Computed values

Formula, Space group, System, Functional, Remark, Result, experimental value
H2O, P42nm, +3.6% uniaxial strain along [001], SevenNet-l3i5+D3(BJ) (machine-learned potential), -, ΔE vs. the undeformed cell 0.486 meV/atom; uniaxial stress σ (positive in tension) 0.664 GPa, -
Al₂InSc₂N₅, "Immm, orthorhombic", -, r2SCAN, doubtful, reciprocal of the direction-averaged inverse hole effective mass 0.517 m₀, -
Ti₂SeS, "Imm2, orthorhombic", -, PET-OMAD-S (machine-learned potential), -, V/N 15 Å^3/atom, -
HfSc3N4, Pm-3m, +3% uniaxial strain along [001], PBE, -, D_calc 6.556 g/cc; mean distance to the closest neighbouring atom 2.243 angstrom; shortest Hf–neighbor distance in the first coordination shell 2.243 angstrom; longest center-to-vertex distance in the Hf coordination polyhedron 2.324 angstrom; mean lateral strain ε_lat -0.567 %, -
HfO₂, "Pca2₁, orthorhombic", -, TASK, -, calculated lowest direct band-gap energy E_dir 5.929 eV, "HfO2 (monoclinic, P21/c): smallest direct gap = 5.61 eV (powder, 300 K, diffuse reflectance)"
rutile SnO2, P42/mnm, started as Pnnm, PBE, -, shear modulus (VRH average) 84.17 GPa; polycrystalline Young's modulus (Hill) 217.1 GPa; c11 209.3 GPa; c12 140.6 GPa; c13 128.2 GPa; c33 377.3 GPa, "shear modulus = 101.8 GPa (cassiterite (rutile structure), 298 K, isotropic average), Young's modulus = 230 GPa (typical, dense ceramic), C11 = 261.7 GPa (single crystal), C12 = 177.2 GPa (cassiterite (rutile structure), 298 K), C13 = 155.5 GPa (single crystal), C33 = 449 GPa (single crystal, ultrasonic pulse superposition)"
HfSiC₂, "R3m, rhombohedral", -, PET-OMat-S (machine-learned potential), -, frequency of the lowest Γ-point optical mode (negative values denote imaginary frequencies) 127.8 cm^-1, -
IrPtGeSi, "Pmn2₁, orthorhombic", -2% [010] uniaxial strain, PBEsol, -, a-axis lattice constant 3.624 angstrom; lattice parameter b 5.391 angstrom; c 6.132 angstrom; D_calc 13.53 g/cc; mean distance to the closest neighbouring atom 2.435 angstrom; shortest Pt–neighbor distance in the first coordination shell 2.442 angstrom, -
Pb2TiHfO6, I4mm, -, PBEsol, -, V/N 13 Å^3/atom, -
CuSbS2, R-3m, -, r2SCAN+SOC, -, V/N 19 Å^3/atom, CuSbS2 (Pnma): volume = 20.69 Å³/atom (diffraction)
Al₂GaInO₆, "R3, rhombohedral", -, MACE-MPA-0+D3(BJ) (machine-learned potential), -, shear modulus (VRH average) 100.9 GPa; polycrystalline Young's modulus (Hill) 260.3 GPa; c11 373.6 GPa; c12 163.7 GPa; c13 118.4 GPa; c33 325.1 GPa, -
ZrHfN₂, "P-6m2, hexagonal", -3.6% (0001) biaxial strain, PBEsol, -, εzz (z normal to the (0001) plane) 2.102 %, -